Computed values

## Hf2Ni2PbBi [I-42d]
r²SCAN results
average volume per atom: 19.7 Å³ per atom

## NaMoF₆ [Fm3̄m]
r²SCAN results
average volume per atom: 18.0 Å³ per atom
experimental value: volume 17.19 Å³/atom (diffraction)

## Mg(O₂)₂ (magnesium superoxide) [P4₂2₁2]
r²SCAN results
average volume per atom: 11.1 Å³ per atom

## HfVFe₂ [Fm3̄m]
PBEsol results
average volume per atom: 13.2 Å³ per atom

## Mn₂AgAsSe [Cm]
r²SCAN+rVV10 results
average volume per atom: 21.6 Å³ per atom

## ZnHf(BO₃)₂ [R3]
PBE results
ρ: 5.86 g/cc
atomization energy per atom: 6.36 eV per atom

## SiB₄N₅ [C2]
PBE results
net magnetization: 0.00 μB per atom

## Zn3H2Cl4 [Fdd2]
r²SCAN results
average volume per atom: 23.8 Å³ per atom

## Co₂Pt [Cmcm]
PBE results
average volume per atom: 12.7 Å³ per atom

## CaEuH₄ [P2₁/m]
PBE results
average volume per atom: 12.6 Å³ per atom

## Ca₄Ga₃ [P4/mmm]
r²SCAN results
net magnetization: 0.13 μB per atom

## ZrOS (zirconium oxysulfide) [P2₁3]
PBE results
ρ: 4.88 g/cc
energy relative to the most stable decomposition products: -17 meV atom⁻¹
atomization energy per atom: 6.64 eV per atom
experimental value: density 4.87 g/cm³ (cubic)

## α-manganese sulfate
r²SCAN+U, quasi-harmonic to first order results
directionally averaged coefficient of linear thermal expansion αL at room temperature from r2SCAN+U: 11.1 ×10⁻⁶ K⁻¹
r²SCAN+U average coefficient of linear thermal expansion between 300 and 1000 K: 12.4 ×10⁻⁶ K⁻¹
Grüneisen γ (r²SCAN+U, 300 K): 0.92

## SrB₄O₇ (strontium tetraborate) [Cm]
r²SCAN results
net magnetization: 0.00 μB per atom

## LiLuMgSe₃ [R3m]
r²SCAN+rVV10 results
calculated minimum direct band gap: 2.93 eV

## Rb₃TlF₆ [I4/mmm]
PBE0 results
average volume per atom: 23.5 Å³ per atom
experimental value: volume 20.11 Å³/atom (diffraction)

## Cd2Ni3F12 [R-3]
r²SCAN+U results
calculated E_gap: 1.34 eV

## CaTi₂O₄ [Cmcm], bands: r2scan, kelvin: 600
r²SCAN+DMFT on the frontier bands at 600 K results
instantaneous local moment √⟨m_z²⟩ from DMFT for the frontier bands: 0.98 μ_B

## Gd₂C (digadolinium carbide) [R3̄m]
r²SCAN+rVV10 results
formation energy: -0.35 eV per atom

## Li₆MgZrO₆ [R3]
HSE06 results
calculated E_gap: 6.71 eV

## MgCoSi [Imma]
r²SCAN results
formation energy: -0.25 eV per atom

## Gd₂Ir₂CuSi₃ [Amm2]
r²SCAN results
remark: the magnetic order is undecided
net magnetization: 0.00 μB per atom

## Ti₂Nb₇V [P4mm]
PBE results
ρ: 7.57 g/cc
atomization energy per atom: 6.45 eV per atom
D(EF): 1.68 per eV per atom

## LiEuPSe₄ [Ama2]
r²SCAN+rVV10 results
average volume per atom: 25.1 Å³ per atom

## Ti₄PtBi₂ [I4/mcm]
r²SCAN results
largest atom-resolved magnetic moment: 0.78 μ_B
volume magnetization μ0M: 0.32 T
absolute value of the spin polarization at EF: 98 %
energy of the lowest non-ferromagnetic order relative to the ferromagnetic state: 16 meV per magnetic atom

## LiSrBi [Pnma]
r²SCAN+rVV10 results
ρ: 5.89 g/cc
energy relative to the most stable decomposition products: -84 meV atom⁻¹
atomization energy per atom: 3.05 eV per atom

## Sr₂FeHfO₆ [I4̄c2]
r²SCAN+U results
ρ: 6.66 g/cc
energy relative to the most stable decomposition products: 17 meV atom⁻¹

## Mn₅FeC₃ [P2₁]
r²SCAN results
average volume per atom: 10.3 Å³ per atom

## Li₄Cu₂Ga₁₃ [R3m]
r²SCAN results
net magnetization: 0.00 μB per atom

## K2NaAlSb2 [Ibam]
PBE results
net magnetization: 0.00 μB per atom

## B35 iron germanide
r²SCAN results
shear modulus μ: 65 GPa
elastic modulus: 165 GPa

## KEuPdO₃ [C2/m]
r²SCAN results
formation energy: -1.94 eV per atom